Calculated properties

formula	symmetry	functional	volume [Å³/atom]	expt.
monoclinic F₄MoNNa	Cc, monoclinic	DFT (r2SCAN)	15	-
monoclinic CCa₂F₂N₂	C2/m, monoclinic	hybrid DFT (HSE06)	16	-
LuAuSe2	Pnnm	DFT-PBE	25	-
cubic Lu₄MgNi	F4̄3m, cubic	DFT (r2SCAN)	24	-
cubic As₄Ge₃	P4̄3m, cubic	r2SCAN+rVV10	23	-
orthorhombic barium zinc oxysulfide (BaZnOS)	Cmcm, orthorhombic	r2SCAN+rVV10	19	volume = 19.47 Å³/atom (240 K, diffraction)
Si8BAs	I-4	DFT (r2SCAN)	19	-
tetragonal Be₂PdS₃	P4̄m2, tetragonal	hybrid DFT (HSE06)	16	-
PtCuSi	F-43m	DFT (r2SCAN)	16	-
orthorhombic BaH₂Rh	Cmcm, orthorhombic	r2SCAN+rVV10	17	-
orthorhombic O₆PoTh₂	Imm2, orthorhombic	DFT (r2SCAN)	14	-
cubic thallium molybdate (Tl₂MoO₄)	Fd3̄m, cubic	DFT (r2SCAN)	19	Tl2MoO4 (P-3m1): volume = 19.68 Å³/atom (350 K, diffraction)
RbCu3Se2	P-3m1	hybrid DFT (HSE06)	29	-
tetragonal Cd₄PdPt₄	I4/mmm, tetragonal	DFT (r2SCAN)	17	-
cubic GeLiMg	F4̄3m, cubic	DFT-PBEsol	20	-
cubic Al₂Pd	Fm3̄m, cubic	DFT (r2SCAN)	17	-
Li10Hf2MoN8	P21/m	DFT (r2SCAN)	10	-
hexagonal cesium magnesium bromide (CsMgBr₃)	P6₃/mmc, hexagonal	DFT (LDA)	30	-
monoclinic AuCl₃K	C2/m, monoclinic	r2SCAN+rVV10	27	-
tetragonal MnMoRh₂	I4/mmm, tetragonal	DFT (r2SCAN)	14	-
YAlO3	R-3c	r2SCAN+rVV10	10	YAlO3 (P63/mmc): volume = 12.34 Å³/atom (diffraction)
trigonal BaCu₂	P3̄m1, trigonal	DFT (r2SCAN)	27	-
BaAuSb	P63/mmc	DFT (r2SCAN)	31	volume = 30.23 Å³/atom (diffraction)
CsCl-type MgY	-	DFT (r2SCAN)	28	volume = 27.65 Å³/atom (diffraction)
Sr2CuAsF2	P63/mmc	DFT (r2SCAN)	19	-
rhombohedral In₇Te₁₀	R32, rhombohedral	r2SCAN+rVV10	36	volume = 35.52 Å³/atom (diffraction)
monoclinic Bi₃LaS₆	P2₁/c, monoclinic	r2SCAN+rVV10	25	-
tetragonal HgIn₄Sr₆	P4/mmm, tetragonal	DFT-PBE	37	-
SrNpN3	Ibam	DFT (r2SCAN)	15	-
BaOI	R-3m	DFT (r2SCAN)	30	-
tetragonal Ga₂Li₂Mg	I4₁/amd, tetragonal	DFT-PBE	19	-
Li2CdS2	P-3m1	r2SCAN+rVV10	17	-